Calculated properties

SrSi2 [R-3m, #166] by MACE-MPA-0 (machine-learned potential) -> elastic tensor component C44 41.25 GPa, polycrystalline Poisson's ratio ν (Hill average) 0.254, isotropic aggregate V_P 5.829 km s⁻¹, transverse acoustic velocity v_T in polycrystalline form 3.348 km s⁻¹, Debye temperature from elastic wave velocities 384.7 K [expt.: SrSi2 (P4332): Debye temperature 380 K (polycrystal, from elastic constants, quoted from Hashimoto et al.)]
Ga4PSb3 [P-4m2] by SevenNet-0+D3(BJ) (machine-learned potential) (remark: without LO-TO splitting) -> top zone-centre optical mode 301 cm-1
Cs2HF [R-3m, #166] by DFT-LDA -> calculated band-gap energy 2.75 eV
goethite (HFeO2) [Pnma], +3% biaxial strain in the (010) plane by SevenNet-0 (machine-learned potential) -> E_strain 10.34 meV atom⁻¹, avg. in-plane stress (+ = tension) 5.806 GPa
Nb2LaKO6 [P4/mmm, #123] by MACE-MPA-0 (machine-learned potential) -> VRH shear modulus G 65.32 GPa, Young's modulus (Voigt–Reuss–Hill average) 174.4 GPa, elastic tensor component C11 311.2 GPa, elastic tensor component C12 99.53 GPa, elastic tensor component C13 106.7 GPa, elastic tensor component C33 338.3 GPa
InSc4N5 [R-3m, #166], +3% equibiaxial strain in (0001) by DFT (r2SCAN) -> lattice constant a 3.315 Å, c 38.62 Å, volumetric mass density 4.944 g cm⁻³, ⟨d_NN⟩ 2.297 Å, distance from indium to the closest atom in its first coordination shell 2.345 Å, longest In–X distance (X = first-shell neighbor) 2.345 Å
Cd3MgTe4 [P3m1, #156], [11-20] axis strained by +3%, remaining dimensions unchanged by DFT-LDA -> E_strain 5.371 meV atom⁻¹, longitudinal stress in uniaxial tension (+) or compression (−) 1.821 GPa
GaAl3O6 [R3, #146], P = 12 GPa by HSEsol -> calculated band-gap energy 7.20 eV [expt.: GaAl3O6 (alloy, R-3c): band gap 7.88 eV (film, XPS energy-loss onset)]
Pt2ThSi2 [I4/mmm, #139] by DFT (PBEsol) (remark: without LO-TO splitting) -> top zone-centre optical mode 428 cm-1
TiS [P63mc, #186] by BLYP (remark: doubtful) -> electronic density of states near the Fermi level (within about 0.2 eV) 0.580 states/eV per atom
SnC [P63mc, #186] by HSE06@PBE -> calculated band-gap energy 1.66 eV
SnHf3Se8 [C2/m, #12] by vdW-DF-cx -> calculated band-gap energy 0.00 eV
Zr6Co16Ga6Al [Fm-3m] by DFT (PBE) -> lattice constant a 11.65 Å
RuLaSr2O6 [R-3, #148] by DFT (PBE) -> volume per atom 15.1 Å³/atom
Ni5CoIr2Si8 [Pm, #6] by PET-OMat-S (machine-learned potential) -> volume per atom 12.8 Å³/atom
AlCo [R-3m, #166], ε_[11-20] = -1.5%, uniaxial by DFT (PBEsol) -> c 11.54 Å, volumetric mass density 6.006 g cm⁻³, ⟨d_NN⟩ 2.458 Å, distance from aluminum to the closest atom in its first coordination shell 2.458 Å, longest Al–X distance (X = first-shell neighbor) 2.686 Å, avg. transverse strain ε_T 0.459 % [expt.: unstrained AlCo (cubic, Pm-3m): density 6.04 g/cm³ (theoretical density)]